Crystal  Space group  Case  Theory  Remark  Result  measured
In2Al3N5  R-3m  -  DFT (LDA)  -  electron effective mass m* 0.33 m₀  -
TiTaCo2  P4/mmm  -  DFT-PBE  -  calculated E_gap 0.0 eV  -
t-selenium  -  +1% uniaxial strain along [11-20]  DFT (LDA)  doubtful: it relaxed to a cell whose proportions differ from the given one's by over 8%  mean atomic volume 23 Å³ per atom  unstrained Se (P3221): volume = 27.10 Å³/atom (diffraction)
Sr2Zr2Ni3O8  I4/mmm  -  DFT-PBEsol  -  mean atomic volume 13 Å³ per atom  -
ordered In0.5Al0.5P0.5Sb0.5  P3m1, #156  -  MACE-MPA-0 (machine-learned potential)  -  mean atomic volume 28 Å³ per atom  -
HfZr5N6  P-6m2, #187  +3.6% biaxial strain in the (10-10) plane  DFT-PBEsol  -  mean atomic volume 12 Å³ per atom  -
ordered SrHf0.5Zr0.5O3  Fm-3m, #225  -  B3LYP  -  calculated E_gap 5.5 eV  -
TaSi4Ge5  Cm, #8  -  GFN1-xTB (tight binding)  -  mean density of states in a window of roughly ±0.2 eV centred on EF 0.826 states/eV per atom  -
TiSnTe4  P2/m, #10  -1% uniaxial strain along [010]  DFT-PBE  -  calculated E_gap 0.0 eV  -
ordered Hg0.25Zn0.75S0.5Se0.5  P3m1, #156  -  DFT-PBE  -  E_form -0.6 eV atom⁻¹  -
NiAs-type SnCu  -  +1% uniaxial strain along [0001], other dimensions held  PET-MAD-S 1.6 (machine-learned potential)  without LO-TO splitting  highest optical phonon frequency at Γ 212 cm^-1  -
CoPtGeSi  P4mm, #99  -  DFT (LDA)  -  E_form -0.3 eV atom⁻¹  -